Within PBE+rVV10L, NaCl-type InP is found to have an energy of formation of -0.01 eV per atom. As measured, InP (F-43m) has a formation enthalpy of -88.7 kJ/mol (298 K). hexagonal potassium cadmium zinc arsenide K2CdZnAs2 in P-6m2 was studied in r2SCAN, where its energy of formation equals -0.54 eV per atom. Within PBE, tetragonal bismuth yttrium aluminum oxide Bi2YAlO6 in P4/mmm is found to have an energy of formation of -1.82 eV per atom. Within PBE, tetragonal hafnium zirconium oxide Hf2Zr3O10 in I4/mmm is found to have an energy of formation of -3.42 eV per atom. rhombohedral GaSb3As4 in R3m was studied in MACE-MPA-0 (machine-learned potential), where its energy of formation equals 0.03 eV per atom. Within PBE+D3(BJ), hexagonal molybdenum tantalum sulfide Mo3TaS8 in P-6m2 is found to have an energy of formation of -1.05 eV per atom. orthorhombic NbAg intermetallic in Pmma was studied in SevenNet-l3i5 (machine-learned potential), where its energy of formation equals 0.30 eV per atom. Within r2SCAN, hexagonal rubidium gallium telluride RbGaTe2 in P6_3/mmc is found to have an energy of formation of -0.58 eV per atom. hexagonal manganese arsenide MnAs in P6_3/mmc (starting prototype: wurtzite) was studied in optB88-vdW (remark: not the ground state), where its energy of formation equals 0.06 eV per atom. As measured, it has a formation enthalpy of -14 kcal/mol (298 K). tetragonal cadmium chloride CdCl2 in P4_2/mnm was studied in AM05 (remark: doubtful: it includes the strain energy of another functional's geometry), where its energy of formation equals -1.00 eV per atom. Experimentally, CdCl2 (R-3m) has a formation enthalpy of -391 kJ/mol (298 K, thermochemical tables). Within PBE, HfTiWN3 in P3m1 is found to have an energy of formation of -1.09 eV per atom. trigonal ZrSnS2Se2 in P-3m1 was studied in PBE+D3(BJ), where its energy of formation equals -0.93 eV per atom. monoclinic Pt4Ni4Ge3V5 in Pm was studied in MACE-MPA-0 (machine-learned potential), where its energy of formation equals -0.32 eV per atom. Within LDA, monoclinic ZnSc2SiO6 in P2_1/c (remark: doubtful: it includes the strain energy of another functional's geometry) is found to have an energy of formation of -3.33 eV per atom. rhombohedral bismuth indium manganese oxide BiInMn2O6 in R3 was studied in PBE+U, where its energy of formation equals -1.86 eV per atom. thiospinel Ir2CuS4 was studied in rVV10 (remark: doubtful: it includes the strain energy of another functional's geometry), where its energy of formation equals -0.46 eV per atom.